{"compound": "α-Sn", "space_group": "Fd-3m", "system": "at 6 GPa", "method": "LDA", "density of states within about 0.2 eV of the Fermi level [states/eV per atom]": 0.018}
{"compound": "D022 niobium trialuminide", "system": "uniaxial [110] strain of -2%", "method": "optB88-vdW", "density of states within about 0.2 eV of the Fermi level [states/eV per atom]": 0.125}
{"compound": "Li", "space_group": "Im-3m", "system": "-0.8% biaxial strain in the (001) plane", "method": "rev-vdW-DF2", "density of states within about 0.2 eV of the Fermi level [states/eV per atom]": 0.483, "mean Fermi velocity [10⁵ m/s]": 8.359, "Drude plasma energy (mean over directions) [eV]": 6.691, "Drude plasma energy (in the basal plane) [eV]": 6.695, "Drude plasma energy (along c) [eV]": 6.683, "resistivity times mean free path, ρλ (mean over directions) [10⁻¹⁶ Ω m²]": 9.480, "measured": "unstrained Li (Im-3m): plasma energy = 6.4 eV (by fitting optical data)"}
{"compound": "Ir₂RhAg", "space_group": "P3m1, No. 156", "method": "PBE", "density of states within about 0.2 eV of the Fermi level [states/eV per atom]": 1.028, "mean Fermi velocity [10⁵ m/s]": 4.314}